DFT results

We ran DFT-PBEsol on monoclinic MnV5B8 (C2) (biaxially strained by -1.5% in the (100) plane, cell otherwise fixed) and found that its magnetic moment is 0.00 μB per atom.

We ran EAM (force field) on tetragonal W2Cu5Pt7Pd2 (I-42m) and found that its atomic volume is 14.1 A^3/atom.

We ran PET-OMat-S (machine-learned potential) on Mg3Cu3P4 (P-43m) (remark: without LO-TO splitting) and found that its highest Γ-point phonon frequency is 351 cm⁻¹.

When orthorhombic SrZrO3 (Cmcm) (+3.6% [100]/[001] shear strain) is calculated with HSE06+BSE, the RI at 589 nm (incl. excitons) is 2.167.

We ran DFT-PBEsol on hexagonal ordered ZrTe0.5Se0.5 (P-6m2) and found that its atomic volume is 21.1 A^3/atom.

When rhombohedral MoCo (R-3m) is calculated with DFT (r2SCAN) (remark: not the ground state), the magnetic moment is 0.81 μB per atom.

We ran MACE-MPA-0 (machine-learned potential) on cubic HfZrRuCo (F-43m) and found that its ΔEf is -0.50 eV/atom.

We ran r2SCAN+D3(BJ) on triclinic C18H10F2N2Te4 (P-1) and found that its D_calc is 2.973 g cm⁻³, its mean nearest-neighbour distance is 1.287 angstrom, its a is 4.433 angstrom, its b-axis length is 7.781 angstrom, its c lattice constant is 13.47 angstrom and its average distance from the Te site to its first coordination shell is 2.117 angstrom.

When tetragonal Sc5OsPd4 (P4/mmm) is calculated with SevenNet-l3i5 (machine-learned potential), the G_VRH is 25.51 GPa, the Young's modulus (Voigt–Reuss–Hill average) is 71.76 GPa, the C11 is 152.5 GPa, the C12 is 113.0 GPa, the C13 is 116.1 GPa and the C33 is 155.7 GPa.

We ran DFT-PBEsol on ScAuAl (P-62c) (-1.6% biaxial strain in the (10-10) plane) and found that its atomic volume is 17.8 A^3/atom.

We ran MACE-MPA-0 (machine-learned potential) on tetragonal Mg5Zr3 (I4/mmm) ((001) biaxial strain, ε = -3%) and found that its atomic volume is 21.7 A^3/atom.

When trigonal HfVSn2S8 (P3m1) (ferromagnetic order) is calculated with rVV10, the atomic volume is 22.1 A^3/atom.

When Nb2NiAl3 (P63/mmc) (+2.4% biaxial strain in the (10-10) plane, other dimensions held) is calculated with hybrid DFT (HSE06), the mean density of states in a window of roughly ±0.4 eV centred on EF is 0.317 states/eV per atom.

When orthorhombic HfMnCoPt (Pmmm) ((001) biaxial strain, ε = +1%) is calculated with WC, the magnetic moment is 0.95 μB per atom.

We ran vdW-DF-cx on NiTi austenite (under 8 GPa pressure) and found that its R at 589 nm is 32.81 %, its refractive index at 589 nm is 2.936, its imaginary refractive index (589 nm) is 1.410, its refractive index at 193 nm is 0.737 and its imaginary refractive index (193 nm) is 2.100.

We ran SCAN on Mg5PdIn2 (I4/mmm) (+1% biaxial strain in the (001) plane, other dimensions held) (remark: doubtful) and found that its mean density of states in a window of roughly ±0.2 eV centred on EF is 0.315 states/eV per atom.

When Ni6CuAgGa4 (I4/mmm) is calculated with HSEsol, the calculated energy band gap is 0.00 eV.

When MgNi2O5 (Cmcm) (spins ferromagnetic) is calculated with GAM (remark: doubtful: it includes the strain energy of another functional's geometry), the ΔEf is -0.68 eV/atom.

When cubic Fe (Fm-3m) is calculated with MACE-MPA-0 (machine-learned potential), the atomic volume is 10.3 A^3/atom. Experiment gives it a volume of 11.58 Å³/atom (diffraction).

When CuCdAlO3 (Cm) is calculated with optB88-vdW, the calculated energy band gap is 0.00 eV.

When ZrV2N (Cmmm) is calculated with DFT-PBEsol, the mean density of states in a window of roughly ±0.2 eV centred on EF is 1.048 states/eV per atom and the mean carrier speed at the Fermi energy is 2.111 10⁵ m/s.

When tetragonal MgBeSi2As4 (I-4) ((001) biaxial strain, ε = -3%) is calculated with DFT (LDA), the atomic volume is 20.0 A^3/atom.

When orthorhombic Y4SnPTe2 (Imma) (46% unlike-species pairs, C2/m ordering) is calculated with DFT (r2SCAN), the ΔEf is -1.53 eV/atom.

When tetragonal SrMoPO2 (P4/mmm) (under 4 GPa pressure) is calculated with DFT (r2SCAN), the atomic volume is 15.3 A^3/atom.

When monoclinic ZrTaSn2S8 (P2/m) (biaxially strained by +2.4% in the (100) plane, cell otherwise fixed) is calculated with HSE06+D3(BJ), the mean density of states in a window of roughly ±0.4 eV centred on EF is 0.133 states/eV per atom.

We ran hybrid DFT (HSE06) on InGaAlSb3 (Cm) (+1.5% uniaxial strain along [001]) and found that its a is 14.71 angstrom, its b-axis length is 4.420 angstrom, its c lattice constant is 6.381 angstrom, its D_calc is 5.124 g cm⁻³, its mean nearest-neighbour distance is 2.693 angstrom and its distance from antimony to the closest atom in its first coordination shell is 2.663 angstrom.

When trigonal Ir2Cu4Al9 (P-3m1) is calculated with SevenNet-0 (machine-learned potential), the atomic volume is 15.4 A^3/atom.

When rhombohedral ordered Cd0.2Zn0.8S0.4Se0.6 (R3m) ((0001) biaxial strain, ε = -1.2%) is calculated with optPBE-vdW, the harmonic average of the effective mass of holes over crystal directions is 0.267 mₑ.

We ran DFT (r2SCAN) on HfV2NiSi2 (R-3m) (on the lattice of TiV2NiSi2) and found that its mean nearest-neighbour distance is 2.372 angstrom and its average distance from the Hf site to its 8 nearest neighbors is 2.734 angstrom.

We ran r2SCANh on monoclinic Mg2CdSn3O6 (Cm) (+2.25% [100]/[010] shear strain) and found that its calculated energy band gap is 2.55 eV.

When rhombohedral BeCd6Se5Te2 (R3m) is calculated with PET-MAD-S 1.6 (machine-learned potential), the G_VRH is 16.21 GPa, the Young's modulus (Voigt–Reuss–Hill average) is 43.58 GPa, the C11 is 69.75 GPa, the C12 is 34.54 GPa, the C13 is 32.18 GPa and the C33 is 84.00 GPa.

When trigonal MoPt3Si5 (P3m1) is calculated with PET-OMat-S (machine-learned potential), the C44 is 21.30 GPa, the VRH Poisson's ratio is 0.424, the longitudinal sound speed in the polycrystalline material is 4.480 km/s, the vt (polycrystal) is 1.625 km/s and the θD^el is 215.4 K.